We ran CHGNet 0.3.0 (machine-learned potential) on Fe5NiO8 [R-3m] (-1.5% biaxial strain in the (10-10) plane) (remark: not the ground state) and found that its volume is 10.9 Å³/atom.

We ran DFT (PBEsol) on CaB3C3 [R3m] and found that its volume is 9.9 Å³/atom.

We ran DFT (PBE) on EuZnS2 [R-3m] and found that its density is 5.584 g/cm³, its mean distance to the nearest neighbour is 2.700 Å, its lattice constant a is 3.926 Å, its lattice constant c is 18.81 Å and its mean distance from the S site to its 6 nearest neighbours is 2.762 Å.

We ran GFN1-xTB (tight binding) on a two-dimensional (2D) nanosheet of NbS$_{4}$W (remark: without LO-TO splitting) and found that its highest zone-center phonon is 412 cm-1.

We ran DFT-LDA on ZrTiPb2 [Pmma] (+2% uniaxial strain along [100]) and found that its longest distance from Ti to its first shell of neighbours is 3.338 Å and its mean transverse strain is -0.771 %.

We ran BLYP+D3 on Cd$_{5}$MgS$_{6}$ [P3m1, trigonal] and found that its volume is 25.3 Å³/atom.

Measurements on LiO3Ta (R3c) at ambient pressure find a volume of 10.56 Å³/atom (diffraction). When paraelectric LiO$_{3}$Ta (external pressure of 4 GPa) is calculated with DFT-LDA, the volume is 10.1 Å³/atom.

We ran WC on Al$_{6}$NbTi [C2/m, monoclinic] (-2% biaxial strain parallel to (100)) and found that its computed band gap is 0.00 eV.

We ran PBE+U on Fe$_{2}$MnO$_{8}$V$_{2}$ [Cmce, orthorhombic] and found that its magnetic moment is 0.23 μB/atom.

When ordered W$_{0.25}$Mo$_{0.75}$ [P2/m, monoclinic] (-1.5% biaxial strain parallel to (001)) is calculated with EAM (force field), the volume is 15.5 Å³/atom.

We ran PET-MAD-S 1.6 (machine-learned potential) on In4GaSb2As3 [R3m] and found that its volume is 29.9 Å³/atom.

Experimentally, FePd (P4/mmm) has an ordered moment of 2.9 μB (for Fe, neutron diffraction). We ran DFT-LDA on FePd [Pm$\bar{3}$m, cubic] (remark: not the ground state) and found that its density of states within about 0.2 eV of the Fermi level is 1.498 states/eV per atom, its mean Fermi velocity is 2.667 10⁵ m/s, its spin polarisation near the Fermi level is -87.17 % and its largest spin moment on one atom is 2.864 μB.

We ran DFT (PBE) on KO$_{6}$ScSn$_{2}$ [P4/mmm, tetragonal] and found that its lattice constant a is 4.033 Å, its lattice constant c is 8.136 Å, its density is 5.237 g/cm³ and its mean distance to the nearest neighbour is 2.176 Å.

We ran PBE+U on CrLiO$_{4}$Sm [C2, monoclinic] and found that its formation energy is -2.70 eV/atom.

We ran PET-MAD-S 1.6 (machine-learned potential) on Ag3NbS4 [P-43m] and found that its volume is 28.2 Å³/atom.

When Br$_{2}$CsFPb [P4/mmm, tetragonal] (under uniaxial strain of -0.75% in the [110] direction) is calculated with WC, the computed band gap is 1.49 eV.

We ran PET-OMat-S (machine-learned potential) on C$_{5}$Ge$_{7}$ [R3, rhombohedral] and found that its lowest optical phonon at the zone centre (negative if imaginary) is 106.1 cm⁻¹.

When ordered AlAs$_{0.5}$P$_{0.5}$ [P$\bar{4}$m2, tetragonal] (under uniaxial strain of -1.5% in the [001] direction) is calculated with PBE0@PBE, the computed smallest direct gap is 2.617 eV.

When Mo$_{2}$P$_{4}$ReTa [Pmm2, orthorhombic] (-1% biaxial strain parallel to (001)) is calculated with DFT (PBE), the longest distance from P to its first shell of neighbours is 2.516 Å and the strain normal to the (001) plane is 0.929 %.

When L12 AuCu$_{3}$ is calculated with MACE-MPA-0 (machine-learned potential), the lowest optical phonon at the zone centre (negative if imaginary) is 109.8 cm⁻¹.

We ran DFT (PBE) on ordered Ga$_{0.5}$Al$_{1.5}$S$_{3}$ [R3, rhombohedral] (-0.8% biaxial strain parallel to (0001)) and found that its strain normal to the (0001) plane is 0.477 %.

We ran DFT (PBEsol) on ordered Hf$_{0.5}$Ti$_{0.5}$Se$_{2}$ [I$\bar{4}$m2, tetragonal] (remark: doubtful: it includes the strain energy of another functional's geometry) and found that its formation energy is -1.01 eV/atom.

When BaY2Zr [P-6m2] is calculated with DFT (PBE) (remark: doubtful), the mean Fermi velocity is 2.398 10⁵ m/s.

In experiments on unstrained CdF2 (Fm-3m), the band gap is 8.0 eV (approximate value). When fluorite CdF2 [Fm-3m] (-2.4% biaxial strain in the (001) plane) is calculated with HSE06@PBE, the computed band gap is 5.18 eV.